Calculated properties

[r2SCAN+rVV10] CdSbP in C2, (111) surface: surface energy σ = 0.61 J/m^2
[r2SCAN] Ba5Ru2O10 in P63/mmc: formation energy per atom = -2.35 eV/atom
[derived from a Pourbaix diagram (r2SCAN, with tabulated energies of ions and oxides)] ZrTaN in P4/nmm: maximum Pourbaix decomposition energy per N atom at pH 1 from −0.5 to 0 V = 7.487 eV
[r2SCAN] La2Co2O3Te2 in I4/mmm, (001) surface: surface energy σ = 0.69 J/m^2
[r2SCAN] TaMoN in P4/nmm: logarithmic average phonon frequency ω_log in r2SCAN = 21.8 meV, clean-limit London penetration depth (r2SCAN) = 42 nm, r2SCAN superconducting coherence length in the clean limit = 1601 nm, superconducting gap variation over the Fermi surface (r2SCAN) = 257 %, λ_ep⟨(ħω)²⟩ with the r²SCAN functional = 385 meV²
[r2SCAN+rVV10] (010) Cd2ZnTe3 surface in Cc: ionisation energy = 5.50 eV
[vdW-DF-cx] SbSe2 in C2/m: calculated energy gap = 0.43 eV
[r2SCAN] MgCr2O4 in Fd-3m, (100) surface: surface energy σ = 1.61 J/m^2
[r2SCAN+U+rVV10] CrTiBr6 in P-31c: largest local moment = 2.91 μB, saturation magnetization = 0.00 T, lowest energy among non-FM spin configurations, referenced to FM = -1 meV per magnetic atom
[r2SCAN+rVV10] HgZn2S3 in Fdd2: formation energy per atom = -0.71 eV/atom
[r2SCAN] cotunnite-type BaF2: K_0 = 61 GPa; vs measured: bulk modulus 51 GPa (PbCl2 type)
[r2SCAN] (114) Co3Al2Sn2 surface in Immm: electron work function = 4.56 eV